DFT results

Within DFT (PBE), Be1 Ce3 Si5 (space group P-62m, #189) is found to have a cell volume per atom of 19.3 Å3/atom.

Within HSE06 hybrid DFT, Ca4MgHgP4 (space group Cm) is found to have a cell volume per atom of 23.6 Å3/atom.

langasite-type La₃Zn₃Ge₂SbO₁₄ was studied in HSE06 hybrid DFT, where its cell volume per atom equals 13.7 Å3/atom. Experiment gives La3Zn3Ge2SbO14 (C2) a volume of 13.53 Å³/atom (diffraction).

Eu1 Na1 O6 W2 (space group Fm-3m, #225) was studied in r2SCAN meta-GGA, where its cell volume per atom equals 12.1 Å3/atom.

Au1 Bi1 Sr1 (space group P6₃mc, #186) was studied in r2SCAN meta-GGA, where its cell volume per atom equals 30.7 Å3/atom. In the lab, Au1 Bi1 Sr1 (P63/mmc) shows a volume of 28.80 Å³/atom (diffraction).

Cl3 Eu1 Rb1 (space group Pnma, #62) was studied in r2SCAN meta-GGA, where its cell volume per atom equals 33.0 Å3/atom.

Within r2SCAN meta-GGA, Li2Te (space group Pnma) is found to have a cell volume per atom of 21.5 Å3/atom. Experimentally, Li2Te (Fm-3m) has a volume of 22.93 Å³/atom (diffraction).

Within r2SCAN+rVV10, C1 Li7 Pr2 (space group P2/m, #10) is found to have a cell volume per atom of 22.8 Å3/atom.

Au1 Ga1 Zr1 (space group F-43m, #216) was studied in r2SCANh, where its cell volume per atom equals 20.4 Å3/atom.

Within HSE06+D3, Ga1 Se1 (space group C2/m, #12) is found to have a cell volume per atom of 26.1 Å3/atom. In the lab, Ga1 Se1 (P63/mmc) shows a volume of 24.13 Å³/atom (diffraction).

Within PBE+U, Ni1 O4 V1 (space group Cmcm, #63) is found to have a cell volume per atom of 12.2 Å3/atom.

LuPtSi (space group P-62m) was studied in r2SCAN meta-GGA, where its cell volume per atom equals 17.3 Å3/atom.

Within HSE06 hybrid DFT, BaS2O7 (space group P-1) is found to have a cell volume per atom of 17.1 Å3/atom.

Within HSE06 hybrid DFT, epsilon-FeO(OH) (space group Pmn21) is found to have a cell volume per atom of 8.3 Å3/atom. In experiments on it, the volume is 8.19 Å³/atom (diffraction).

Dy2 Si1 Te1 (space group I4₁/amd, #141) was studied in r2SCAN meta-GGA, where its cell volume per atom equals 27.2 Å3/atom.

Au15 Cs2 Mn2 (space group R-3m, #166) was studied in r2SCAN meta-GGA, where its cell volume per atom equals 21.1 Å3/atom.

Within DFT (PBE), CaCuN (space group P42/mmc) is found to have a cell volume per atom of 15.5 Å3/atom.

Ra2BaWO6 (space group Fm-3m) was studied in HSE06 hybrid DFT, where its cell volume per atom equals 17.6 Å3/atom.

Within r2SCAN meta-GGA, Cr1 O3 Pb1 (space group Pm-3m, #221) is found to have a cell volume per atom of 11.4 Å3/atom.

Within rev-vdW-DF2, As2 S2 Se1 (space group C2/c, #15) is found to have a cell volume per atom of 24.5 Å3/atom.

F6 In1 Na1 Ni1 (space group P312, #149) was studied in r2SCAN+U, where its cell volume per atom equals 13.4 Å3/atom.

Within r2SCAN+rVV10, Cu3 P1 S3 Se1 (space group Pmn2₁, #31) is found to have a cell volume per atom of 17.6 Å3/atom.

Within r2SCAN meta-GGA, Pb1 S2 Sn1 (space group Pmc2₁, #26) is found to have a cell volume per atom of 26.1 Å3/atom.

Br7 Os1 S1 (space group P1, #1) was studied in r2SCAN+rVV10, where its cell volume per atom equals 30.4 Å3/atom.

Ac1 Bi1 O1 Te2 (space group R-3m, #166) was studied in r2SCAN+rVV10, where its cell volume per atom equals 30.0 Å3/atom.

Within r2SCANh, CsF (space group P63/mmc) is found to have a cell volume per atom of 27.1 Å3/atom. When CsF (Fm-3m) is measured, the volume is 27.11 Å³/atom (diffraction).

Within DFT (PBE), Ge1 Sb1 Zr1 (space group P4/nmm, #129) is found to have a cell volume per atom of 21.4 Å3/atom.

Within r2SCAN meta-GGA, O5 Ta2 (space group I4₁/amd, #141) is found to have a cell volume per atom of 13.8 Å3/atom. Experiment gives O5 Ta2 (Pmmm) a volume of 12.73 Å³/atom (diffraction).

Bi1 Br1 Cd1 Se2 (space group Pnma, #62) was studied in r2SCAN+rVV10, where its cell volume per atom equals 27.1 Å3/atom. Measurements on it find a volume of 27.14 Å³/atom (293 K, diffraction).

Li1 O5 Pb2 Tc1 (space group I4mm, #107) was studied in vdW-DF-cx, where its cell volume per atom equals 15.4 Å3/atom.

Within DFT (PBE), ZrTa2Si (space group P4/mmm) (no spin) is found to have a cell volume per atom of 18.4 Å3/atom.

Within r2SCAN+U, Rb2NiPdF6 (space group P4/mmm) is found to have a cell volume per atom of 14.8 Å3/atom.